At the HSE06 hybrid DFT level, tetragonal Pb₂Mn (I4/mcm) (remark: not the ground state) shows a density of states within about 0.4 eV of the Fermi energy of 0.442 states/eV per atom, a near-EF spin polarization of -20.17 % and a maximum local spin moment of 4.244 μB.
According to LDA+U, MgZnO2 (P3m1) has an effective mass of electrons of 0.28 mₑ.
According to r2SCAN meta-GGA, trigonal Al₄NAsSb₂ (P3m1) has a density of states within about 0.2 eV of the Fermi energy of 0.130 states/eV per atom.
At the DFT (PBEsol) level, orthorhombic In₅NSb₄ (Cmmm) shows a ΔHf of 0.2 eV per atom.
According to TASK, PdSBr (C2/m) (remark: doubtful) has an effective mass of electrons of 0.75 mₑ.
At the r2SCAN meta-GGA level, 4H-ZnS shows a strong-absorption onset (α = 10 μm⁻¹) of 4.179 eV, a 589 nm reflectivity of 18.14 %, a real part of the complex refractive index at 589 nm of 2.484, an imaginary refractive index (589 nm) of 0.000, a real part of the complex refractive index at 193 nm of 2.970 and an imaginary refractive index (193 nm) of 1.936. In experiments on ZnS (cubic), the refractive index is 2.368 (wavelength not clearly stated).
At the Hartree-Fock level, CaNbVO6 (P1) shows a median energy of optical transitions of 17.73 eV.
At the revTPSS level, Heusler FeCo₂Ge (Fm3̄m) shows a density of states within about 0.2 eV of the Fermi energy of 0.743 states/eV per atom, a mean Fermi velocity ⟨vF⟩ of 2.878 10⁵ m/s, a near-EF spin polarization of -53.88 % and a maximum local spin moment of 2.886 μB.
At the DFT (PBEsol) level, Mn3Si (Pm-3n) (remark: without LO-TO splitting) shows a highest phonon wavenumber at q = 0 (without LO–TO splitting) of 404 cm^-1.
According to rev-vdW-DF2, Bi3Se4 (R-3m) (at 0.5 GPa) has an atomic volume of 29 Å³ per atom. Experiment gives Bi3Se4 (R-3m) at ambient pressure a volume of 29.67 Å³/atom (diffraction).
At the BEEF-vdW level, LiAuSe (Cmcm) (remark: doubtful: it relaxed to a cell whose proportions differ from the given one's by over 8%; without LO-TO splitting) shows a highest phonon wavenumber at q = 0 (without LO–TO splitting) of 397 cm^-1.
At the HSE06 hybrid DFT level, triclinic ordered Ag₂ZnSn₀.₅Si₀.₅O₄ (P1) shows a lattice parameter a of 5.570 angstrom, a length of lattice vector b of 5.682 angstrom, a cell length c of 7.180 angstrom, a D_calc of 6.117 g/cm3, a nearest-neighbor distance averaged over all atoms of 1.956 angstrom and a shortest Sn–neighbor distance in the first coordination shell of 1.944 angstrom.
At the r2SCAN+D3(BJ) level, trigonal Bi₂Te₃ (P3̄m1) (biaxially strained by +2% in the (0001) plane, cell otherwise fixed) shows an effective mass of electrons of 0.14 mₑ. When unstrained Bi2Te3 (tetradymite, R-3m) is measured, the electron mass is 0.58 m_e (density-of-states).
At the DFT (PBEsol) level, YFeB (P4/nmm) (+1% biaxial strain in the (001) plane) shows a lattice parameter a of 3.561 angstrom, a cell length c of 7.444 angstrom, a D_calc of 5.474 g/cm3, a nearest-neighbor distance averaged over all atoms of 2.285 angstrom, a shortest Y–neighbor distance in the first coordination shell of 2.828 angstrom and a longest Y bond length in the first coordination shell of 2.852 angstrom.
According to WC, hexagonal GaBr₂I (P6₃/mmc) (remark: doubtful: it includes the strain energy of another functional's geometry) has a ΔHf of -0.4 eV per atom.
According to DD-r2SCANH, orthorhombic Bi₂Ba₂O₅ (Ima2) has a computed minimum direct band gap of 2.981 eV.
At the HSE06 hybrid DFT level, orthorhombic Al₂In₂NAs₃ (Amm2) ([100]–[001] shear strain: +4.5%) shows a computed energy gap of 0.0 eV.
According to HSE06 hybrid DFT, orthorhombic PtZnRh₆ (Cmmm) has a density of states within about 0.2 eV of the Fermi energy of 0.737 states/eV per atom.
According to HSE06 hybrid DFT, monoclinic ordered AgAl₀.₇₅Ga₀.₂₅Te₂ (Cm) (-4.5% axial strain in the [001] direction) (remark: doubtful) has a computed minimum direct band gap of 0.458 eV.
According to DFT (PBEsol), FeIr2Ge (Fm-3m) has a net magnetic moment μ of 0.9 μ_B/atom.
According to r2SCAN meta-GGA, trigonal ordered YAs₀.₅Sb₀.₅ (P3m1) (at 3 GPa) has an atomic volume of 27 Å³ per atom.
According to EAM (force field), Ni7Pt2 (P-31m) has a single-crystal elastic constant C44 of 63.81 GPa, a Poisson's ratio from the Hill-averaged bulk and shear moduli of 0.338, an isotropic aggregate VP of 4.735 km s⁻¹, a transverse acoustic velocity vT in polycrystalline form of 2.341 km s⁻¹ and an elastic Debye temperature θD of 346.8 K.
At the HISS level, monoclinic ordered MgYRh₂Sn₀.₅Si₁.₅ (C2/m) (ordering with P1̄ symmetry, 46% of pairs unlike) (remark: doubtful: it includes the strain energy of another functional's geometry) shows a total-energy difference E − E(ordered Cm) of -6.537 meV atom⁻¹.
According to DFT (PBEsol), pyrochlore V₂Lu₂O₇ (Fd3̄m) has an atomic volume of 11 Å³ per atom.
At the PBEsol+SOC level, monoclinic Ni₈Pt₂Co (C2/m) (ε_biax = -1% in the (010) plane) shows a net magnetic moment μ of 0.7 μ_B/atom.
According to LDA (VWN), tetragonal Co₂RhIrMo₄ (P4/mmm) has a density of states within about 0.2 eV of the Fermi energy of 0.602 states/eV per atom.
According to DD-r2SCANH, rhombohedral CAl₄Cl₆O (R3m) (at 2 GPa) has a computed minimum direct band gap of 4.372 eV.
According to DFT (PBEsol), monoclinic Al₂B₄As₃PSb₂ (Cm) has an atomic volume of 18 Å³ per atom.
At the r2SCAN+D3(BJ) level, triclinic C₁₀H₅ClO₃ (P1̄) (at 6 GPa) shows an effective mass of electrons of 2.41 mₑ.
According to r2SCAN meta-GGA, TaV2C2 (R-3m) (-0.8% biaxial strain in the (11-20) plane) has an atomic volume of 11 Å³ per atom.
According to rMS-RPBEl, tetragonal Co₂NiTi (P4/mmm) (at 5 GPa) has a density of states within about 0.2 eV of the Fermi energy of 0.571 states/eV per atom, a mean Fermi velocity ⟨vF⟩ of 3.008 10⁵ m/s, a near-EF spin polarization of -81.20 % and a maximum local spin moment of 1.175 μB.
At the r2SCAN meta-GGA level, Pb2ZnWO6 (Fm-3m) shows a ΔHf of -1.8 eV per atom.